Computed values

compound	symmetry	system	experiment	method	remark	atomic volume [Å3/atom]
tetragonal Hf6TiMnPd4	I4mm	-	-	PET-OMat-S (machine-learned potential)	not the ground state	18.3
Ca4MgTe4S	Immm	-	-	HSE06	-	29.5
rhombohedral Mo15Sn2Se19	R-3c	-1% biaxial strain in the (0001) plane	-	CAM-B3LYP	-	22.9
hexagonal CaAuAs	P-6m2	-2.4% uniaxial strain along [1-100]	-	PBEsol+D3(BJ)	-	21.1
monoclinic PtS2O8	C2/m	-	-	rev-vdW-DF2	-	13.2
Cd2AlNS2	Cmc21	-	-	HSE06	-	19.2
cubic ScNiZnAl	F-43m	-	-	HSE12	-	14.8
monoclinic CsLiTeBr4Cl2	C2	at 2 GPa	-	HSE06	-	32.9
monoclinic MgHg3SeSTe2	Cm	-	-	MS-B86bl	-	30.9
tetragonal CsCu2P	I41/amd	at 2 GPa	-	PET-MAD-S 1.6 (machine-learned potential)	-	28.3
MgZnSi	P63/mmc	-	-	r2SCAN+SOC	-	17.8
cubic Cr2Ir	Fd-3m	-0.5% biaxial strain in the (001) plane	-	PET-OMAD-S (machine-learned potential)	-	11.9
SnGe2SSe5	Cm	+0.8% biaxial strain in the (001) plane	-	r2SCAN+D3(BJ)	-	23.8
MgLaNi4	F-43m	-3% biaxial strain in the (001) plane	-	PBEsol	-	14.1
rhombohedral Ag3Au3O4	R-3m	-	-	MACE-MPA-0 (machine-learned potential)	-	17.5
triclinic Ag5PdAl	P1	at 16 GPa	-	MACE-MPA-0 (machine-learned potential)	-	15.2
orthorhombic B3AlSb4	Amm2	-	-	PBEsol	-	20.7
In4BiAs2Sb	C2	-	-	PBEsol	-	32.1
Ba4Ta2O9	P63/m	-1.2% uniaxial strain along [1-100]	unstrained Ba4Ta2O9 (P63/m): volume = 17.83 Å³/atom (diffraction)	HSE06	-	17.6
MoW6Al	R-3m	-	-	PET-OMat-S (machine-learned potential)	-	15.9
monoclinic C2As2F12N2Te4	P21/c	at 1 GPa	-	HSE06+D3	-	18.0
cubic NpAl3	Pm-3m	-	-	PBEsol	-	18.6
orthorhombic CdSnS2	Amm2	-	-	rVV10	-	24.0
C10H15N3O8	P1	-	volume = 8.78 Å³/atom (291 K, diffraction)	SevenNet-0+D3(BJ) (machine-learned potential)	-	8.7
orthorhombic In5N2Sb3	Imm2	at 2 GPa	-	r2SCAN	-	22.9
InBi	P4/nmm	-	volume = 29.88 Å³/atom (diffraction)	r2SCAN	doubtful: it relaxed to a cell whose proportions differ from the given one's by over 8%	31.5
UCo2Ge2	P4/mmm	-	UCo2Ge2 (I4/mmm): volume = 15.81 Å³/atom (diffraction)	r2SCAN	doubtful	16.0
tetragonal RhPdNi2Ge2	P4mm	-	-	PET-OMat-S (machine-learned potential)	-	13.5
delafossite YCuO2	R-3m	-1.2% biaxial strain in the (10-10) plane	-	HSE06	-	15.1
triclinic C26H10F2N4S2	P-1	at 4 GPa	C26H10F2N4S2 (P-1) at ambient pressure: volume = 11.63 Å³/atom (298 K, diffraction)	rVV10	doubtful: the cell isn't fully relaxed	9.5
monoclinic YHfFe2CGe2	Cm	-	-	PET-OMat-S (machine-learned potential)	-	15.1
tetragonal Sc4Zr2Al2SiC	I4/mmm	-2.4% uniaxial strain along [100]	-	PBEsol	-	20.3